Computed values

Calculations on anti-K2NiF4-type Ca$_{4}$As$_{2}$O with DFT-r2SCAN (remark: without LO-TO splitting) yield a highest zone-center phonon of 429 cm-1.
Calculations on Na$_{2}$MnF$_{5}$ (P2$_{1}$/c, #14) with r²SCAN+U (remark: without LO-TO splitting) yield a highest zone-center phonon of 645 cm-1.
With r²SCAN+U, we obtain for RbZnMoF$_{6}$ (Imma, #74) (remark: has imaginary modes; without LO-TO splitting) a highest zone-center phonon of 565 cm-1.
With DFT-r2SCAN, we obtain for CaP$_{4}$ (P2$_{1}$/c, #14) (remark: without LO-TO splitting) a highest zone-center phonon of 485 cm-1.
Calculations on TiOBr (Pmmn, #59) with r²SCAN+U+rVV10 (remark: without LO-TO splitting) yield a highest zone-center phonon of 578 cm-1. Measurements on it find a highest zone-centre phonon of 598 cm⁻¹ (single crystal, 100 K, polarized Raman scattering).
With DFT-r2SCAN, we obtain for WMoO$_{6}$ (R3m, #160) (remark: has imaginary modes; without LO-TO splitting) a highest zone-center phonon of 1061 cm-1.
Calculations on BaCaSi (P4/nmm, #129) with DFT-r2SCAN (remark: without LO-TO splitting) yield a highest zone-center phonon of 231 cm-1.
With r²SCAN+rVV10, we obtain for Ba6Te2Se3S (C2/m) (remark: without LO-TO splitting) a highest zone-center phonon of 168 cm-1.
Calculations on α'-Sr$_{2}$SiO$_{4}$ (Pnma, #62) with DFT-r2SCAN (remark: has imaginary modes; without LO-TO splitting) yield a highest zone-center phonon of 978 cm-1.
Calculations on NaAcS$_{2}$ (I4$_{1}$/amd, #141) with r²SCAN+rVV10 (remark: without LO-TO splitting) yield a highest zone-center phonon of 234 cm-1.
With DFT-r2SCAN, we obtain for BaCaPdO$_{3}$ (C2/m, #12) (remark: without LO-TO splitting) a highest zone-center phonon of 624 cm-1.
With r²SCAN+rVV10, we obtain for Ga$_{2}$Te$_{2}$S (Imm2, #44) (remark: without LO-TO splitting) a highest zone-center phonon of 372 cm-1.
Calculations on AgGa(SeO4)2 (C2/m) with DFT-r2SCAN (remark: without LO-TO splitting) yield a highest zone-center phonon of 960 cm-1.
Calculations on KCd(CO3)F (P-6c2) with DFT-r2SCAN (remark: without LO-TO splitting) yield a highest zone-center phonon of 1441 cm-1. In the lab, KCd(CO3)F (P-6c2) shows a highest zone-centre phonon of 1432 cm⁻¹ (the peak of a broad band, by infrared spectroscopy, on a powder in KBr).
With DFT-r2SCAN, we obtain for CuZnF4 (Cmmm) (remark: has imaginary modes; without LO-TO splitting) a highest zone-center phonon of 539 cm-1.
With r²SCAN+rVV10, we obtain for β-Al$_{2}$Te$_{3}$ (P2$_{1}$/c, #14) (remark: without LO-TO splitting) a highest zone-center phonon of 390 cm-1.